Simulation summary

At the r2SCAN meta-GGA level, HgAg (Pmma) shows an atomic volume of 19.6 Å^3/atom.
At the r2SCAN+rVV10 level, α-GeTe (R3m) shows an atomic volume of 27.2 Å^3/atom. When GeTe (Fm-3m) is measured, the volume is 27.16 Å³/atom (diffraction).
At the r2SCAN meta-GGA level, PbFCl-type YSF shows an atomic volume of 16.2 Å^3/atom. Experiment gives YSF (P63/mmc) a volume of 19.88 Å³/atom (diffraction).
According to r2SCAN meta-GGA, Na4O4H2 (Cm) has an atomic volume of 11.2 Å^3/atom.
According to r2SCAN meta-GGA, Gd2CCl (R-3m) has an atomic volume of 20.3 Å^3/atom.
According to r2SCAN meta-GGA, BaOsF6 (R-3) has an atomic volume of 14.3 Å^3/atom.
At the r2SCAN meta-GGA level, InPt2La2 (P4/mbm) shows an atomic volume of 24.8 Å^3/atom.
According to r2SCAN+rVV10, B2AsP (I-42d) has an atomic volume of 12.6 Å^3/atom.
At the r2SCAN meta-GGA level, Cu2ScInO4 (P2/m) shows an atomic volume of 13.2 Å^3/atom.
According to r2SCAN+D4, Zn2SbI (P-3m1) has an atomic volume of 30.9 Å^3/atom.
At the DFT (PBE) level, VRu2Si (Fm-3m) shows an atomic volume of 13.1 Å^3/atom.
According to r2SCAN meta-GGA, CdKAs (P4/nmm) has an atomic volume of 27.6 Å^3/atom.
According to r2SCAN+U, LiNi3O6 (C2/m) has an atomic volume of 10.0 Å^3/atom.
According to r2SCAN meta-GGA, WNa4O5 (C2/c) has an atomic volume of 14.1 Å^3/atom.
At the r2SCAN+rVV10 level, Tl2LiBO3 (R3) shows an atomic volume of 17.0 Å^3/atom.
According to DFT (PBE), PdBa (Pm-3m) has an atomic volume of 29.6 Å^3/atom.
At the r2SCAN+rVV10 level, Rh3TlB2 (R3m) shows an atomic volume of 13.3 Å^3/atom.
At the r2SCAN+rVV10 level, Li2B3N3Te (P321) shows an atomic volume of 14.1 Å^3/atom.
According to r2SCAN+rVV10, Ni2SrSb2 (I4/mmm) has an atomic volume of 20.9 Å^3/atom.
At the r2SCAN meta-GGA level, NiAs-type VP (P63/mmc) shows an atomic volume of 14.0 Å^3/atom. Experimentally, it has a volume of 13.62 Å³/atom (diffraction).
According to r2SCAN+rVV10, ScRb3As2 (Ibam) has an atomic volume of 36.3 Å^3/atom.
According to DFT (PBE), InAuNi4 (F-43m) has an atomic volume of 13.5 Å^3/atom.
According to DFT (PBEsol), ZnPb3Ge5O14 (C2) has an atomic volume of 13.4 Å^3/atom.
At the r2SCAN meta-GGA level, ThRb4O4 (P-42_1c) shows an atomic volume of 23.8 Å^3/atom.
According to vdW-DF-cx, SnGeO3 (R-3) has an atomic volume of 14.8 Å^3/atom.
At the r2SCAN meta-GGA level, CuLi3O2 (R32) shows an atomic volume of 9.9 Å^3/atom.
According to r2SCAN meta-GGA, Al7Cu16Sm6 (R3m) has an atomic volume of 16.4 Å^3/atom.
According to r2SCAN meta-GGA, MgSr2TeO6 (C2/m) has an atomic volume of 12.4 Å^3/atom.
According to r2SCAN+rVV10, BaPbTi2O6 (Amm2) has an atomic volume of 12.7 Å^3/atom.
According to r2SCAN meta-GGA, Hf3GeN (Cmcm) has an atomic volume of 16.1 Å^3/atom.
According to r2SCAN meta-GGA, SnZnCu6 (P-6m2) has an atomic volume of 13.0 Å^3/atom.
At the r2SCAN meta-GGA level, MgSm2SiO6 (R-3) shows an atomic volume of 10.5 Å^3/atom.